According to PET-OMat-S (machine-learned potential), In2GaSbAs2 [Imm2] has a formation energy from the elements of -0.2 eV atom⁻¹.

According to r²SCAN, Si2CGe [P-4m2, #115] (under biaxial strain of -2% in the (001) plane) has a cell volume per atom of 15 Å³ per atom.

According to GGA-PBEsol, ordered Ge0.2Si0.8 [R3m, #160] (-1.5% strain applied along the [11-20] axis) has a cell volume per atom of 20 Å³ per atom.

When InSb (F-43m) is measured, the highest zone-centre phonon is 179.6 cm⁻¹ (zincblende, 300 K, polarized micro-Raman). At the PET-OMat-S (machine-learned potential) level, zinc-blende InSb [F-43m] (remark: without LO-TO splitting) shows a highest phonon wavenumber at q = 0 (without LO–TO splitting) of 161 cm-1.

According to PET-MAD-S 1.6 (machine-learned potential), HfWO5 [Pmma, #51] has an incompressibility of 200 GPa.

According to TPSS, BaCdSbF [P4/nmm] (remark: doubtful: it includes the strain energy of another functional's geometry) has a formation energy from the elements of -1.8 eV atom⁻¹.

At the GFN1-xTB (tight binding) level, In3P2As [P3m1, #156] (P3m1-ordered, unlike-pair fraction 17%) shows a ΔE relative to the P3m1 ordered structure (33% unlike pairs) of 2.071 meV per atom.

As measured, In0.5Ga0.5N (alloy, wurtzite, P63mc) has a band gap of 1.75 eV (film, 295 K, optical absorption). According to PBE0, ordered In0.5Ga0.5N [P3m1, #156] has a calculated direct band gap of 2.106 eV.

According to AM05, LaIr3Ge2 [P6/mmm, #191] (+3% strain along [1-100], no Poisson relaxation) has a density of states within about 0.2 eV of the Fermi energy of 0.331 states/eV per atom, a strain energy of 15.18 meV per atom and a σ_uniaxial (tensile > 0) of 9.002 GPa.

At the r²SCAN level, SbPbS2 [P63/mmc, #194] shows a mass density of 5.965 g/cm^3, a mean nearest-neighbour distance of 2.765 angstrom, a unit-cell edge length a of 3.735 angstrom, a cell parameter along the c axis of 18.12 angstrom and a Sb-site bond length averaged over the 6 nearest neighbours of 2.740 angstrom.

At the GGA-PBE level, NbTa2Si6 [C222, #21] (fixed NbV2Si6 cell) shows a mean nearest-neighbour distance of 2.516 angstrom and a Ta-site bond length averaged over the 10 nearest neighbours of 2.636 angstrom.

At the GGA-PBE level, WMo2CrN4 [P3m1, #156] (under biaxial strain of -1.5% in the (0001) plane) (remark: doubtful) shows a unit-cell edge length a of 2.798 angstrom, a cell parameter along the c axis of 11.19 angstrom, a mass density of 10.59 g/cm^3, a mean nearest-neighbour distance of 2.112 angstrom, a minimum distance from Mo to its nearest neighbors of 2.138 angstrom and a longest Mo–neighbour distance in the first coordination sphere of 2.232 angstrom.

At the MACE-MPA-0 (machine-learned potential) level, ordered Ta0.75Nb0.25C [Cmmm, #65] (under biaxial strain of +2% in the (001) plane) shows a strain energy of 18.39 meV per atom and an average in-plane normal stress (+ tensile, − compressive) of 12.68 GPa.

At the PET-OMAD-S+D3(BJ) (machine-learned potential) level, lutetium tantalate [P-4m2, #115] (remark: without LO-TO splitting) shows a highest phonon wavenumber at q = 0 (without LO–TO splitting) of 628 cm-1.

According to GFN1-xTB (tight binding), GaAl2PAs2 [I-4m2, #119] (under biaxial strain of +3% in the (001) plane) has a cell volume per atom of 23 Å³ per atom.

At the GGA-PBE level, NaLiNb2O6 [R3, #146] (external pressure of 3 GPa) shows a harmonic average of the effective mass of holes over crystal directions of 2.563 m_0.

At the GGA-PBEsol level, a two-dimensional (2D) nanosheet of tantalum diselenide (+1% equibiaxial in-plane strain) shows a density of states within about 0.2 eV of the Fermi energy of 0.795 states/eV per atom, a strain energy of 2.481 meV per atom and an average in-plane stress (tensile positive) of 1.343 N/m.

At the GGA-PBE level, InGa3P3Sb [Pmm2, #25] shows a cell volume per atom of 24 Å³ per atom.

According to GW (G0W0@PBE), half-Heusler YNiBi (under biaxial strain of +1.5% in the (001) plane) has a calculated direct band gap of 0.790 eV.

According to revPBE, Hf2Si2PBr [P4mm, #99] (remark: doubtful) has a density of states within about 0.2 eV of the Fermi energy of 0.114 states/eV per atom.

According to r²SCAN, ordered InTe0.5S0.5 [Fmmm, #69] (under biaxial strain of -1% in the (001) plane) has a strain energy of 1.174 meV per atom and an average in-plane normal stress (+ tensile, − compressive) of -0.605 GPa.

At the GGA-PBE level, Hg2Zn5S6Se [R3m, #160] (under biaxial strain of -1.5% in the (0001) plane) shows a calculated bandgap of 0.0 eV.

At the GGA-PBEsol level, ZrSnSe4 [Imma, #74] (remark: without LO-TO splitting) shows a highest phonon wavenumber at q = 0 (without LO–TO splitting) of 245 cm-1.

At the PBE+D3 level, CdZnGa4O8 [C2/m, #12] (remark: doubtful) shows a harmonic average of the effective mass of holes over crystal directions of 1.645 m_0.